Calculated properties

Formula	Symmetry	Case	Method	Remark	Top optical phonon [cm-1]	experimental value
MgCd2S2Se	P3m1	-	PET-OMat-S (machine-learned potential)	without LO-TO splitting	344	-
hexagonal tungsten carbide	-	(0001) plane strained biaxially by +1%	PET-OMat-S (machine-learned potential)	without LO-TO splitting	601	-
hexagonal gallium arsenide (GaAs)	P63/mmc	-	LDA	without LO-TO splitting	333	GaAs (F-43m): highest zone-centre phonon = 269.1 cm⁻¹ (polycrystal, 295 K, micro-Raman)
hexagonal lanthana	-	(0001) plane strained biaxially by -3%	revPBE	without LO-TO splitting	422	unstrained La2O3 (P-3m1): highest zone-centre phonon = 408 cm⁻¹ (single crystal, Raman spectroscopy)
tetragonal Mn2SeTe	P-4m2	fixed Cd2SeTe cell	PBEsol	without LO-TO splitting	168	-
In3GaAsSb3	Pmm2	-	PET-MAD-S 1.6 (machine-learned potential)	without LO-TO splitting	221	-
trigonal Cd2AsI	P3m1	-	revPBE+D3	without LO-TO splitting	217	-
rock-salt ScAs	Fm-3m	-	LDA	without LO-TO splitting	256	-
rhombohedral MoSTe	R3m	-	r²SCAN+rVV10	without LO-TO splitting	416	-
monoclinic In2PAs	Pm	-	SevenNet-l3i5 (machine-learned potential)	without LO-TO splitting	318	-
Ge2Sb2Se2Te3	Cm	-	SevenNet-l3i5 (machine-learned potential)	without LO-TO splitting	186	-
HfSiO4	Cmmm	-	r2SCAN	without LO-TO splitting	878	HfSiO4 (I41/amd): highest zone-centre phonon = 1018 cm⁻¹ (Raman spectroscopy)
tetragonal KLuSn2O6	P4/mmm	-	MACE-MPA-0 (machine-learned potential)	without LO-TO splitting	774	-
trigonal InGaSb2	P3m1	under 0.5 GPa pressure	PBE	without LO-TO splitting	198	-
MoP	P-6m2	-	PBE	without LO-TO splitting	398	highest zone-centre phonon = 409 cm⁻¹ (single crystal, Raman at room temperature)
rock-salt calcium sulfide	Fm-3m	-	PBE+D3	without LO-TO splitting	225	highest zone-centre phonon = 232 cm⁻¹ (infrared spectroscopy)